First-principles data

The (110) face of Fe3Co2Pt (No. 123) (slab thickness = 7.8 Å) was studied in SevenNet-0 (machine-learned potential), where its surface energy equals 1.90 J/m².
Mg2SnBr6 (C2/m) was studied in PET-OMat-S+D3(BJ) (machine-learned potential), where its shear modulus (Hill average) equals 9.39 GPa, its Young's modulus (Hill average) equals 23.77 GPa and its Poisson's ratio (Hill average) equals 0.266.
Y3TlSi (No. 221) was studied in PET-MAD-S 1.6 (machine-learned potential), where its volume equals 30.9 Å³ per atom.
Within revPBE, Pt substituting for Cu in WMoCuAl5 (P4/mmm) (1 in 4) is found to have a density of states within about 0.4 eV of the Fermi level of 0.284 states/eV per atom.
Within PET-OMAD-S (machine-learned potential), orthorhombic barium chloride (No. 62) is found to have a volume of 28.4 Å³ per atom. Experimentally, it has a volume of 29.24 Å³/atom (diffraction).
Within PBEsol, CsCl-type LiAg is found to have a density of 6.279 g/cm³, a mean distance to the nearest neighbour of 2.702 Å, a mean distance from Li to its 8 nearest neighbours of 2.702 Å and a mean distance from Ag to its 8 nearest neighbours of 2.702 Å. Experimentally, LiAg (Pm-3m) has a density of 5.99 g/cm³ (CsCl type).
Within PBEsol, the (100) face of SrCu2Sb2 (No. 129) (slab thickness = 9.0 Å) is found to have a density of states within about 0.2 eV of the Fermi level of 0.395 states/eV per atom.
The (11-20) surface of InAlPAs (R3m) (6.1 Å film) was studied in LDA, where its ionization potential equals 5.48 eV.
A slab model of the (110) surface of CdSe (cadmium selenide) (thickness ≈ 9 Å, S substituted for the outermost Se) was studied in r²SCAN, where its electron affinity equals 4.35 eV.
Within PBEsol, Sn substituting for Al in Sc2GaAlO6 (R3) (1 in 4) is found to have a lattice constant a of 5.184 Å, a lattice constant c of 13.77 Å, a mean distance from the doped site to its 6 nearest neighbours of 2.183 Å and a change in volume per atom of 4.710 %.
Magnesium-site aluminum (next to 1 S and 3 Te) in Mg3S2Te (No. 156) (site fraction 1/12) was studied in r²SCAN+rVV10 (remark: doubtful: it includes the strain energy of another functional's geometry), where its substitution energy equals 2.27 eV.
Within r²SCAN, Sb substituting for Se in a sheet of HfSeTe (25% Sb) is found to have a density of states within about 0.4 eV of the Fermi level of 0.209 states/eV per atom.
The (110) surface of SiSe2 (I-42d) (10.6 Å film) was studied in LDA, where its electron affinity equals 4.47 eV.
The (110) surface of zinc-blende AlAs (F-43m) (14.1 Å film) was studied in PBEsol (remark: doubtful: it includes the strain energy of another functional's geometry), where its surface energy equals 0.82 J/m².
Within PBEsol+D3(BJ), CdO (Fm-3m) is found to have a volume of 12.7 Å³ per atom. As measured, it has a volume of 12.95 Å³/atom (diffraction).
Within LAK, ordered AlP0.8As0.2 (No. 160) is found to have a hole mass (harmonic mean over directions) of 0.412 m_e.
TeSe5 (No. 5) was studied in PBEsol, where its lowest optical phonon at the zone centre (negative if imaginary) equals 60.46 cm⁻¹.
The (001) face of CrB-type calcium monosilicide (slab thickness = 13.5 Å) was studied in r²SCAN, where its density of states within about 0.2 eV of the Fermi level equals 0.187 states/eV per atom.
A neutral oxygen monovacancy (site 2 of 8) in SnGeSi6O16 (No. 5) (24-atom host supercell) was studied in PBE0@PBE, where its computed widest gap near the Fermi level equals 5.940 eV and its computed gap between filled and empty levels equals 5.940 eV.
The (010) face of ordered RuP0.5As0.5 (No. 26) (slab thickness = 13.0 Å) was studied in PBEsol (remark: doubtful: it includes the strain energy of another functional's geometry), where its surface energy equals 2.28 J/m².
The (11-20) face of LuF3 (lutetium trifluoride) (No. 164) (slab thickness = 7.7 Å) was studied in HSE06, where its electron affinity equals 1.64 eV.
The (11-20) face of SnGeSeTe (No. 160) (slab thickness = 8.5 Å) was studied in HSE06@PBE, where its computed smallest direct gap equals 1.248 eV.
Within PET-OMAD-S (machine-learned potential), a neutral titanium-on-gallium antisite in YTi2Ga4 (No. 139) (28-atom simulation cell, with respect to the elemental phases) is found to have a defect formation energy of 1.07 eV.
Within rev-vdW-DF2, an isolated sheet of 2H-tungsten telluride (1 layer thick) is found to have a mean distance to the nearest neighbour of 2.732 Å, a height between the outermost atoms of 3.631 Å and a lattice constant a of 3.537 Å.